DFT results

| Compound | Space group | Case | experiment | Method | Remark | Volume [Å³ per atom] |
|---|---|---|---|---|---|---|
| hafnium germanate | I41/a | - | volume 10.34 Å³/atom (diffraction) | PET-OMAD-S (machine-learned potential) | - | 10.2 |
| AlIn2N2P | P3m1 | - | - | DFT (PBEsol) | - | 16.5 |
| PtGe6S2Se5 | C2/m | under an applied pressure of 2 GPa | - | MACE-MPA-0 (machine-learned potential) | - | 20.9 |
| indium cadmium telluride In2CdTe2 | P21/m | - | - | PET-OMat-S (machine-learned potential) | - | 31.9 |
| 2H-CuAlO2 | P63/mmc | +0.8% uniaxial strain along [11-20] | unstrained CuAlO2 (P63/mmc): volume 9.99 Å³/atom (diffraction) | DFT (r2SCAN) | - | 10.0 |
| Ba3As2P | P-62m | - | - | DFT (PBEsol) | - | 33.8 |
| Ti2Co5NiAl4 | I4/mmm | - | - | PET-OMat-S (machine-learned potential) | - | 12.3 |
| RbKSc2P2O | I4mm | - | - | SevenNet-l3i5 (machine-learned potential) | - | 23.4 |
| SnCd3STe3 | P3m1 | +0.8% (11-20) biaxial strain | - | hybrid DFT (HSE06) | - | 34.3 |
| ZrIrAs | P4/nmm | - | - | HISS | - | 19.6 |
| NbW3S2Se6 | P-6m2 | - | - | GFN1-xTB (tight binding) | - | 18.1 |
| SrZrSeO6 | P312 | - | - | hybrid DFT (HSE06) | - | 13.9 |
| La2SbO2 | I4/mmm | - | - | DFT (PBEsol) | - | 22.2 |
| strontium copper zirconium selenide Sr2Cu2ZrSe5 | C2/m | uniaxial [010] strain of -1.5% | - | DFT (PBEsol) | - | 22.4 |
| Mn-Pt-Co compound MnPtCo4 | Cmmm | - | - | DFT (r2SCAN) | - | 12.1 |
| Nb5CuAl4 | P4/mmm | -0.8% biaxial strain in the (110) plane | - | DFT (r2SCAN) | - | 16.2 |
| Cs2CuAuCl2Br4 | I4/mmm | uniaxial [100] strain of -1% | - | hybrid DFT (HSE06) | - | 33.5 |
| In3B2PAs4 | Imm2 | - | - | DFT (PBEsol) | - | 21.1 |
| barium cobalt copper silicide Ba4CoCuSi6 | Fmm2 | - | - | hybrid DFT (HSE06) | doubtful | 25.4 |
| Zr-Ni-Pt-Sn compound Zr4Ni5Pt3Sn4 | P-43m | - | - | DFT (PBEsol) | - | 16.3 |
| Zr-Ag-Ni-In compound Zr2AgNi3In2 | P-4m2 | uniaxial [001] strain of -1.5% | - | DFT (r2SCAN) | - | 16.3 |
| ScAuPd4 | F-43m | - | - | DFT (r2SCAN) | - | 16.6 |
| La-Pt-In-Cd compound La2Pt4InCd3 | P-4m2 | - | - | DFT (r2SCAN) | - | 22.3 |
| Ti2V2C3N | R-3m | - | - | PET-MAD-S 1.6 (machine-learned potential) | - | 9.4 |